Compound, Space group, Case, Functional, Remark, Result, observed
B4 MgSe, -, -, GGA-PBEsol, -, lattice constant a 4.219 Å; lattice constant c 6.783 Å; density 3.280 g/cm³; mean distance to the nearest neighbour 2.569 Å; shortest distance from Mg to its first shell of neighbours 2.569 Å; longest distance from Mg to its first shell of neighbours 2.576 Å, "a = 4.145, c = 6.723 Å (hexagonal); MgSe (rock salt, Fm-3m): density 4.21 g/cm³"
Cd4SeTe3, P3m1, +2% biaxial strain in the (0001) plane, GGA-PBE, -, volume 35.5 Å³/atom, -
γ′-Fe3NiN, -, "ε_[110] = +0.75%, uniaxial", BLYP, -, magnetic moment 1.56 μB/atom, unstrained Fe3NiN (Pm-3m): saturation moment per atom 1.43 μB (powder)
TaNb5P6, "P-6, no. 174", -, r2SCAN meta-GGA, -, volume 18.0 Å³/atom, -
Al8P7As, "Cm, no. 8", using the Ga8P7As cell parameters, GGA-PBEsol, -, mean distance to the nearest neighbour 2.291 Å; mean distance from the Al site to its 4 nearest neighbours 2.409 Å, -
rock-salt HfN, -, -, AM05, -, density of states within about 0.2 eV of the Fermi level 0.293 states/eV per atom; mean Fermi velocity 11.31 10⁵ m/s; shear modulus (Hill average) 167.8 GPa; Young's modulus (Hill average) 420.9 GPa; elastic constant C11 629.2 GPa; elastic constant C12 114.0 GPa, "shear modulus 202 GPa (cubic), Young's modulus 464 GPa (NaCl type), C11 679 GPa (rock salt), C12 119 GPa (295 K, neutron scattering)"
InAlPAs, "P3m1, no. 156", -, HSE06 hybrid DFT, -, calculated smallest direct gap 2.086 eV, -
BaCaZr2O6, "Amm2, no. 38", -, DFT-LDA, doubtful: it includes the strain energy of another functional's geometry, formation energy -3.63 eV/atom, -